First-principles data

Cl₂Yb (space group Pbca) / r2SCANh / E_form: -2.69 eV atom⁻¹; vs lab value: formation enthalpy = -191.1 kcal/mol (298 K)
jeppeite (K₂O₁₃Ti₆), on the r2SCAN structure / HSE06 with spin-orbit coupling / calculated band gap: 4.49 eV; vs lab value: band gap = 3.5 eV (powder)
D022 Ni₃V / PBEsol / E_form: -0.27 eV atom⁻¹
Br₃CsMn (space group P6₃/mmc) / vdW-DF3-opt2 / site-resolved spin magnetic moment of Mn: 4.32 μB; vs lab value: ordered moment = 3.3 μB (for Mn, neutron diffraction)